DFT results

tetragonal ZnBi2TiO6 [P4/mmm]; DFT-LDA; formation energy per atom -2.0 eV per atom
cubic GeTe [Fm-3m]; GGA-PBE; lattice constant a 6.013 Å; density 6.116 g/cm^3; average nearest-neighbor distance 3.007 Å; minimum distance from Ge to any other atom 3.007 Å; vs experiment: a = 6.012 Å (diffraction), density 6.14 g/cm³ (halite)
cubic Ca3AsCl3 [Pm-3m]; PET-OMat-S+D3(BJ) (machine-learned potential); average volume per atom 27 A^3/atom
rhombohedral AgBiO2 [R-3m]; B3LYP+SOC; calculated minimum direct band gap 3.300 eV
monoclinic GaAlN2 [Cm]; r²SCAN (remark: doubtful: it includes the strain energy of another functional's geometry); formation energy per atom -1.1 eV per atom
orthorhombic ZrTaSi2 [Amm2]; GGA-PBE; formation energy per atom -0.4 eV per atom
monoclinic Gd2O3 [C2/m], -3.6% biaxial strain in the (001) plane; GGA-PBEsol; lattice constant a 13.50 Å; unit cell dimension b 3.415 Å; c-axis length 8.861 Å; density 8.933 g/cm^3; average nearest-neighbor distance 2.235 Å; minimum first-shell coordination distance d_min of Gd 2.172 Å; vs experiment: Gd2O3 (C2/m): a = 14.06, b = 3.572, c = 8.75 Å (powder X-ray diffraction, on the paper's own axes); unstrained Gd2O3 (monoclinic, C2/m): density 8.298 g/cm³
InS, ultrathin sheet, -0.8% in-plane uniaxial strain perpendicular to the shortest lattice vector; PBE+D2; effective mass of electrons 0.24 mₑ
orthorhombic HfTi3N4 [Cmmm], (100) biaxial strain, ε = +1%; GGA-PBEsol; average volume per atom 10 A^3/atom
monoclinic Sc5In2N7 [C2/m]; PET-OMat-S (machine-learned potential); formation energy per atom -1.3 eV per atom
rhombohedral SnSb7 [R3m], -0.5% axial strain in the [11-20] direction; DFT-LDA; DOS within ~0.2 eV of E_F 0.317 states/eV per atom; E_strain 0.115 meV/atom; uniaxial stress σ (positive in tension) -0.296 GPa
trigonal In3GaTe4 [P3m1]; GW (G0W0@PBE); calculated minimum direct band gap 0.761 eV
hexagonal Ti5Ge3 [P6_3/mcm], -1% axial strain in the [1-100] direction; GGA-PBEsol; average volume per atom 16 A^3/atom; vs experiment: unstrained Ti5Ge3 (P63/mcm): volume 16.06 Å³/atom (diffraction)
cubic Hg4SeTe3 [P-43m], -2.4% axial strain in the [111] direction; SevenNet-0+D3(BJ) (machine-learned potential) (remark: without LO-TO splitting); highest-frequency Γ mode without LO–TO splitting 161 1/cm
rhombohedral Zr6CN3 [R3], +2.25% axial strain in the [0001] direction; r²SCAN; DOS within ~0.2 eV of E_F 0.602 states/eV per atom
hexagonal Na6SiTe [P-6m2]; PET-OMat-S (machine-learned potential); Voigt–Reuss–Hill shear modulus 7.12 GPa; Young's modulus (Voigt–Reuss–Hill average) 18.67 GPa; elastic stiffness c11 28.81 GPa; elastic stiffness c12 17.92 GPa; elastic stiffness c13 5.56 GPa; elastic stiffness c33 33.36 GPa